DFT results

CsCl-type GaRu, +0.75% biaxial strain in the (001) plane / DFT-PBEsol (remark: without LO-TO splitting) / top optical phonon 220 cm⁻¹
BiLa$_{2}$AsO$_{4}$Te$_{2}$ (space group #38) / SevenNet-l3i5 (machine-learned potential) (remark: without LO-TO splitting) / top optical phonon 492 cm⁻¹
AlZnCuSe$_{3}$ (space group #8) / SG4 (remark: without LO-TO splitting) / top optical phonon 376 cm⁻¹
Pt$_{3}$ZrSr$_{2}$Sb$_{4}$ (space group #115) / MACE-MPA-0 (machine-learned potential) (remark: without LO-TO splitting) / top optical phonon 179 cm⁻¹
ZrCu$_{2}$Te$_{3}$ (space group #11) / rVV10 (remark: without LO-TO splitting) / top optical phonon 221 cm⁻¹
Ti$_{2}$NiCo$_{6}$Si$_{2}$ (space group #156) / SevenNet-l3i5 (machine-learned potential) (remark: without LO-TO splitting) / top optical phonon 364 cm⁻¹
Cu2HfP2 (space group P-3m1), -0.5% biaxial strain in the (0001) plane / PET-OMAD-S (machine-learned potential) (remark: without LO-TO splitting) / top optical phonon 371 cm⁻¹
Cd$_{2}$Ge$_{3}$O$_{8}$ (space group #12) / MACE-MPA-0 (machine-learned potential) (remark: without LO-TO splitting) / top optical phonon 673 cm⁻¹
Pb2Sn2S3Te (space group Cm) / SevenNet-0 (machine-learned potential) (remark: without LO-TO splitting) / top optical phonon 202 cm⁻¹
ordered Hg$_{0.5}$Cd$_{0.5}$Se$_{0.5}$Te$_{0.5}$ (space group #160), on the lattice of HgZnSeTe / DFT (LDA) (remark: without LO-TO splitting) / top optical phonon 219 cm⁻¹
NpS (space group Fm-3m) / DFT (LDA) (remark: without LO-TO splitting) / top optical phonon 322 cm⁻¹
As$_{2}$Se$_{3}$, isolated sheet / DFT (LDA) (remark: without LO-TO splitting) / top optical phonon 259 cm⁻¹
Pb$_{4}$ZnS$_{2}$Se$_{3}$ (space group #119) / SevenNet-l3i5 (machine-learned potential) (remark: without LO-TO splitting) / top optical phonon 229 cm⁻¹
ReUB$_{3}$ (space group #194) / DFT-PBEsol (remark: without LO-TO splitting) / top optical phonon 965 cm⁻¹
Ga$_{4}$MgSr (space group #187) / PET-OMat-S (machine-learned potential) (remark: without LO-TO splitting) / top optical phonon 190 cm⁻¹
BaZn2O3 (space group Immm) / DFT-PBEsol (remark: without LO-TO splitting) / top optical phonon 550 cm⁻¹
Nb$_{2}$CuSb$_{3}$ (space group #115) / MACE-MPA-0 (machine-learned potential) (remark: without LO-TO splitting) / top optical phonon 194 cm⁻¹
W$_{2}$MoTa$_{3}$C$_{3}$ (space group #156) / MACE-MPA-0 (machine-learned potential) (remark: without LO-TO splitting) / top optical phonon 624 cm⁻¹
vacancy-ordered double perovskite PtRb$_{2}$Cl$_{6}$ (space group #225), +1% biaxial strain in the (001) plane / DFT-PBEsol (remark: without LO-TO splitting) / top optical phonon 338 cm⁻¹
AlGeS$_{3}$ (space group #162) / rev-vdW-DF2 (remark: without LO-TO splitting) / top optical phonon 396 cm⁻¹
ordered CuCo$_{4}$In$_{2.5}$Ga$_{0.5}$ (space group #139) / SevenNet-0 (machine-learned potential) (remark: without LO-TO splitting) / top optical phonon 238 cm⁻¹
CaLa$_{2}$BaS$_{5}$ (space group #140) / PET-OMat-S (machine-learned potential) (remark: without LO-TO splitting) / top optical phonon 386 cm⁻¹
AlSb (space group #63) / SG4 (remark: without LO-TO splitting) / top optical phonon 249 cm⁻¹ [lab value: AlSb (F-43m): highest zone-centre phonon = 319 cm⁻¹ (infrared reststrahlen reflectivity)]
Zn$_{8}$NbMn$_{3}$ (space group #156) / PET-OMat-S (machine-learned potential) (remark: without LO-TO splitting) / top optical phonon 326 cm⁻¹